First-principles data

Within DFT (r2SCAN), K2La2USe5 in R-3m (remark: the magnetic order is undecided) is found to have a net magnetization of 0.30 μ_B/atom.
Within DFT (r2SCAN), AcNiSn in Pnma (no spin) is found to have an E_form of -0.53 eV atom⁻¹.
Within LDA against the same structure, Na2CrO4 in Fd-3m (compare: structure) is found to have a ΔE (LDA) relative to the lower-lying structure reported for this attempt of 16 meV per atom.
TmMgCu4 in F-43m was studied in DFT (r2SCAN), where its V/N equals 15.0 A^3/atom.
NiAs-type vanadium monosulfide was studied in DFT (PBE), where its D_calc equals 5.18 g/cm³, its signed distance to the hull of all other phases (positive above) equals 80 meV per atom, its crystal binding energy relative to isolated atoms equals 5.12 eV atom⁻¹ and its D(E_F) equals 0.74 per eV per atom. In experiments on VS (P63/mmc), the density is 4.89 g/cm³ (hexagonal, theoretical density).
Within DFT (r2SCAN), BaFe2P2 in I4/mmm is found to have a D_calc of 5.35 g/cm³, a signed distance to the hull of all other phases (positive above) of -122 meV per atom, a crystal binding energy relative to isolated atoms of 4.44 eV atom⁻¹ and a D(E_F) of 0.13 per eV per atom.
Bi2CdS4 in I-42d was studied in hybrid DFT (HSE06), where its computed energy band gap equals 1.45 eV.
Within DFT (r2SCAN), Na2CdF4 in Cmmm is found to have a net magnetization of 0.00 μ_B/atom.
Ni2ZnGaGe in P3m1 was studied in DFT (r2SCAN), where its bulk modulus K equals 142 GPa.
Within DFT (r2SCAN), La4CuMn3O12 in P-1 is found to have a D_calc of 6.86 g/cm³, a signed distance to the hull of all other phases (positive above) of -14 meV per atom, a crystal binding energy relative to isolated atoms of 6.04 eV atom⁻¹ and a D(E_F) of 0.12 per eV per atom.
silver iodide in P6_3cm was studied in r2SCAN+rVV10, where its V/N equals 32.8 A^3/atom. Measurements on AgI (P6mm) find a volume of 34.45 Å³/atom (diffraction).
Within hybrid DFT (HSE06), CdZnSiTe4 in I-4 is found to have a computed smallest direct gap of 1.93 eV.